Calculated properties

SnSe, two-dimensional structure, in the GeSe lattice; PW91; electron affinity: 3.3 eV
KAsO2 (R-3m); MACE-MPA-0 (machine-learned potential); atomic volume: 15 Å3/atom [experimental value: KAsO2 (Pbcm): volume 18.03 Å³/atom (diffraction)]
W3MoS8 (Imm2), -3% axial strain in the [100] direction; rev-vdW-DF2 (remark: doubtful); m_e*: 0.49 m_e
MnFeCo2 (P4/mmm); SCAN; magnetic moment: 2.3 μ_B/atom
GaBAs2 (R3m), under 3 GPa pressure; LDA; calculated electronic band gap: 0.4 eV
HfRhGe (P-62m), -2% axial strain in the [0001] direction; r2SCAN; cell length a: 6.623 angstrom; c-axis length: 3.835 angstrom; density ρ: 12.11 g/cm³; average distance from each atom to its closest neighbor: 2.606 angstrom; shortest Hf–X distance (X in the first shell): 2.755 angstrom; distance from Hf to its farthest first-shell neighbor: 3.427 angstrom [experimental value: unstrained HfRhGe (P-62m): a = 6.591, c = 3.882 Å (X-ray powder diffraction)]
Sr2TiNbO6 (P4/mmm), (001) in-plane biaxial strain of -1.5%; PBE; atomic volume: 13 Å3/atom
Ti4Ni4GeSi3 (Pm); PBEsol; shortest Ni–X distance (X in the first shell): 2.271 angstrom; distance from Ni to its farthest first-shell neighbor: 2.914 angstrom